According to r2SCAN+SOC, CaZnAl in #12 has a heat of formation of -0.34 eV per atom.
At the BEEF-vdW level, Ba2Ag in #139 shows a volume per atom of 44.6 Å3/atom.
At the r2SCAN+D4 level, ZnInGaTe4 in #82 shows a computed energy gap of 1.06 eV.
According to DFT-r2SCAN, Ag2Au3Sn in #1 has a mean interatomic distance between silver and its 12 nearest neighbouring atoms of 2.959 Å.
At the DFT-r2SCAN level, Ta2WVC2 in #6 shows a volume per atom of 12.7 Å3/atom.
At the DFT-PBEsol level, AlBAs2 in P-4m2 (on the lattice of AlBP2) (remark: doubtful: the gap is so narrow that the bands may be crossed or inverted) shows a computed energy gap of 0.12 eV.
At the rev-vdW-DF2 level, Ga3BNSb3 in #8 shows a density of states within about 0.2 eV of the Fermi energy of 0.246 states/eV per atom.
According to r2SCAN+rVV10, W2Se3Te in P3m1 (-3% biaxial strain in the (0001) plane) has a computed direct gap E_g,dir of 1.471 eV.
According to DFT-r2SCAN, ordered NiGe0.5Si0.5 in #31 has an intrinsic resistivity at 300 K of 10.5 μΩ cm.
According to DFT-PBEsol, ordered In0.8Al0.2P in #119 has a m_e* of 0.08 m0.
According to LAK, PtN2O2 in #166 (remark: doubtful) has a hole conductivity effective mass (directional harmonic mean) of 4.772 m0.
According to HISS+SOC, ZnPd2Cu in #225 (on the lattice of MgPd2Cu) has a density of states within about 0.2 eV of the Fermi energy of 0.120 states/eV per atom.
At the DFT-r2SCAN level, WSiC2 in #31 shows a heat of formation of 0.28 eV per atom.
According to DFT-r2SCAN, TiPt6Pd in #123 (-2% biaxial strain in the (001) plane) has a lowest optical phonon frequency at Γ (imaginary shown as negative) of 83.18 cm^-1.
According to mBEEF, tetragonal perovskite SRO in #140 (+2% uniaxial strain along [001]) has a volume per atom of 12.3 Å3/atom. As measured, unstrained SrRuO3 (Pnma) has a volume of 12.08 Å³/atom (diffraction).
At the DFT-r2SCAN level, Mg5ZnO6 in #157 shows a mixing enthalpy with respect to P63mc ZnO and P63mc MgO of -2.870 meV/atom.
At the DFT-PBEsol level, PdNiGe in P4/nmm (+0.75% biaxial strain in the (110) plane) shows a volume per atom of 13.4 Å3/atom.
At the DFT-HSE06 level, Ge5Si3 in R3m shows a heat of formation of 0.02 eV per atom.
At the DFT-PBEsol level, MgTaNi2 in P4/mmm shows a density of states within about 0.2 eV of the Fermi energy of 0.569 states/eV per atom, a Fermi velocity averaged over the Fermi surface of 3.894 10⁵ m/s, a G_H of 53.74 GPa, a Young's modulus E in the Hill approximation of 139.6 GPa, a single-crystal elastic constant C11 of 181.6 GPa and a single-crystal elastic constant C12 of 112.3 GPa.
At the MACE-MPA-0 (machine-learned potential) level, LaRu in P63/mmc shows a G_H of 16.78 GPa, a Young's modulus E in the Hill approximation of 47.02 GPa, a single-crystal elastic constant C11 of 84.11 GPa, a single-crystal elastic constant C12 of 59.57 GPa, a single-crystal elastic constant C13 of 80.49 GPa and a single-crystal elastic constant C33 of 178.0 GPa.
At the DFT (LDA) level, B5N2P2As in Imm2 shows a hole conductivity effective mass (directional harmonic mean) of 0.285 m0.
At the PET-OMat-S (machine-learned potential) level, K2CuAs in #63 shows a volume per atom of 28.5 Å3/atom.
At the PBEsol+D3(BJ) level, Hg3Te2Cl2 in #199 shows a computed energy gap of 1.94 eV. Experiment gives it a band gap of 2.63 eV (295 K, absorption edge).
According to r2SCAN50, Sn2PtS4Se2 in #12 has a computed direct gap E_g,dir of 4.073 eV.